DFT results

Si7C2Ge5 [R3m], Bi substituting for Ge (site 4 of 5), 1 in 15 | revTPSS | mean density of states in a window of roughly ±0.4 eV centred on EF: 0.142 states/eV per atom
RuAs4(010) slab [P2_1/c, No. 14], 5.1 Å thick film | DFT (PBE) | work function: 4.47 eV
GaAlSbAs [I212121] | r2SCAN meta-GGA (remark: doubtful: it includes the strain energy of another functional's geometry) | ΔEf: -0.38 eV atom⁻¹
zinc blende HgSe [F-43m, No. 216] | r2SCAN+rVV10 (remark: doubtful: it includes the strain energy of another functional's geometry) | ΔEf: -0.21 eV atom⁻¹; vs experimental value: formation enthalpy -43.3 kJ/mol
Sm2O2Te(101) slab [I4/mmm, No. 139], 3.8 Å thick film | DFT (PBEsol) | total magnetic moment per atom: 2.02 μB/atom
spinel ZnIn2O4 [Fd-3m, No. 227] | AM05 | volume: 13.0 Å³ per atom
PtAu(10-10) slab [R-3m, No. 166], 5.8 Å thick film | DFT (PBE) | work function: 5.49 eV
zinc blende InSb [F-43m, No. 216] | HSE06 hybrid DFT | calculated bandgap energy: 0.41 eV; vs experimental value: band gap 0.17 eV (zincblende, 300 K)
rhombohedral MoS2, nanosheet, N = 3 layers | HSE06 hybrid DFT (remark: doubtful) | CBM depth below vacuum: 4.00 eV; vs experimental value: MoS2 (P63/mmc): electron affinity 4 eV
Au2O in the cuprite structure, neutral gold-site vacancy, supercell size: 24 atoms, chemical potential limit: Au-rich | DFT-LDA (remark: doubtful: it includes the strain energy of another functional's geometry) | E_f: 0.08 eV
B1 NaH | PBEsol+D3(BJ) | shear modulus (VRH average): 23.63 GPa | VRH Young's modulus: 54.96 GPa | C11: 58.57 GPa | C12: 11.51 GPa | C44: 23.69 GPa
ScHf5 [P-62m, No. 189], substitutional zirconium impurity at the scandium site, 1 in every 6 substituted | PET-MAD-S 1.6 (machine-learned potential) | substitution energy E_sub: 0.04 eV
Sr2CuO3(010) slab [Immm, No. 71], 6.0 Å thick film | DFT (PBE) | calculated bandgap energy: 0.00 eV; vs experimental value: bulk Sr2CuO3 (single-chain cuprate, Immm): band gap 1.5 eV
ordered Hf0.5Zr0.5C(11-20) slab [P-6m2, No. 187], 10.0 Å thick film | MACE-MPA-0 (machine-learned potential) | E_surf: 2.99 J/m2
ReSi(001) slab [P2_13, No. 198], 9.5 Å thick film | r2SCAN+rVV10 | mean density of states in a window of roughly ±0.2 eV centred on EF: 0.528 states/eV per atom
Mn2Nb2O7 [C2/m] | DFT (PBEsol) (remark: not the ground state) | volume: 13.8 Å³ per atom
HfZrSe4 [P-3m1] | PBE+D3(BJ) | lattice parameter along the a axis: 3.727 Å | lattice parameter c: 12.10 Å
LiAlO2 [P4_12_12, No. 92] | DFT (PBE) | lattice parameter along the a axis: 5.215 Å | lattice parameter c: 6.289 Å | mass per unit volume: 2.560 g/cm³ | mean distance to the closest neighbouring atom: 1.817 Å | smallest interatomic separation: 1.769 Å; vs experimental value: a = 5.169, c = 6.267 Å (γ), density 2.55 g/cm³ (γ)
CdSb2 [Pna21], (100) surface, 5.7 Å film | PBE+D3(BJ) | CBM depth below vacuum: 3.36 eV
cubic SrTiO3 [Pm-3m, No. 221] | DFT (PBEsol) | average high-frequency dielectric constant: 6.359 | orientationally averaged refractive index in the long-wavelength limit: 2.522 | refractive index difference ne − no: 0.000; vs experimental value: electronic permittivity 5.1 (cubic perovskite, single crystal, ellipsometry), refractive index 2.409 (cubic, at 589 nm, synthetic); SrTiO3 (phase not stated): size of the birefringence 0.001 (single crystal, 99% 18O-substituted, ferroelectric, approximate low-temperature maximum, zero field, rotating analyzer)
wurtzite GaSb [P63mc], (11-20) surface, 10.8 Å film | HSE06 hybrid DFT | CBM depth below vacuum: 3.67 eV; vs experimental value: GaSb (F-43m): electron affinity 4.06 eV (approximate value)
zinc blende InAs | HSE03 (remark: doubtful: the result may owe much to the strain of another method's geometry) | calculated gap between the highest occupied and lowest unoccupied levels: 0.079 eV
TaNbAsP [Imm2, No. 44] | DFT (PBE) | ΔEf: -0.80 eV atom⁻¹
InAl2BP4 [P3m1, No. 156], neutral aluminum-site vacancy (site 2 of 2), 32-atom supercell | DFT (PBE) (remark: doubtful) | total magnetic moment per cell: 0.469 Bohr magnetons | largest local spin magnetic moment μ_spin: 0.042 Bohr magnetons